CdS2TeZn2 (P3m1); SevenNet-l3i5 (machine-learned potential); shear modulus (VRH average) 17.31 GPa; VRH Young's modulus 46.73 GPa; elastic tensor component C11 77.81 GPa; elastic tensor component C12 40.26 GPa; elastic tensor component C13 35.91 GPa; elastic tensor component C33 87.93 GPa
PtScSn (P6_3mc); r2SCAN meta-GGA; average volume per atom 20.2 A^3/atom [experiment: PtScSn (P-62c): volume = 19.13 Å³/atom (diffraction)]
PS2Zr2 (R-3m), substitutional N on the S site (N(S)), 1 in 14; r2SCAN+SOC (remark: doubtful: it includes the strain energy of another functional's geometry); substitution energy 0.71 eV
TlAsSe3 (P21), (100) surface, 14.3 Å film; HSE06 hybrid DFT (remark: doubtful: it includes the strain energy of another functional's geometry); surface formation energy 0.25 J/m²
HLuTe (P-6m2), (11-20) surface, 5.8 Å film; DFT (PBEsol); EA 3.48 eV
BaHgSe2 (Pmc2_1), substitutional Cd on the Hg site (Cd(Hg)) (3-fold site), 6.25% Cd; DD-PBE0; calculated widest gap in the density of states around EF 1.732 eV; calculated HOMO-LUMO gap 1.732 eV [experiment: undoped BaHgSe2 (Pmc21): band gap = 1.56 eV (optical diffuse reflectance spectroscopy)]
Zr3IrN (Cmcm), neutral Ir vacancy, 30-atom cell; r2SCAN meta-GGA; average outward displacement of the defect's nearest neighbors -0.012 Å; maximum host-atom displacement 0.089 Å
RuRhCo3 (Cm); PET-OMat-S (machine-learned potential); bulk modulus K 109 GPa